First-principles data

| crystal | symmetry | system | theory | volume per atom [A^3/atom] | lab value |
|---|---|---|---|---|---|
| GaB<sub>3</sub>P<sub>4</sub> | Imm2 | under 3 GPa pressure | r2SCAN+rVV10 | 16.4 | - |
| Be<sub>12</sub>Ti | I4/mmm | - | PET-OMat-S (machine-learned potential) | 8.6 | - |
| Cs<sub>2</sub>CuBiCl<sub>6</sub> | Fm-3m | under 4 GPa pressure | r2SCAN+rVV10+SOC | 25.9 | - |
| ZrTi<sub>3</sub>Si<sub>4</sub> | Pmmm | - | DFT-PBEsol | 15.0 | - |
| ZnTe | F-43m | - | DFT-r2SCAN | 28.3 | volume = 28.22 Å³/atom (diffraction) |
| C15 CaPd<sub>2</sub> | - | under 3 GPa pressure | DFT-PBE | 18.8 | - |
| Ca<sub>2</sub>LaTaO<sub>6</sub> | Pmm2 | under 2 GPa pressure | DFT-r2SCAN | 16.5 | - |
| Pb2RuHfO6 | I4/m | - | DFT-PBEsol | 12.9 | - |